Computed values

Formula	Symmetry	Method	Volume [A^3/atom]	experimental value
lithium indium tungsten oxide (LiInW<sub>2</sub>O<sub>8</sub>)	C2/c, monoclinic	DFT-r2SCAN	11.5	volume = 11.47 Å³/atom (293 K, diffraction)